Compound; Space group; experiment; Method; Volume [Å³/atom]
tetragonal Ca₂GaLaN; P4/mmm; -; PET-MAD-S 1.6 (machine-learned potential); 23.7
KTlS5; Cm; -; MACE-MPA-0 (machine-learned potential); 30.7
HfNiCuIn; F-43m; -; mBEEF; 15.3
tetragonal lanthanum oxide bromide; P4/nmm; volume 21.07 Å³/atom (diffraction); PBEsol+U; 20.7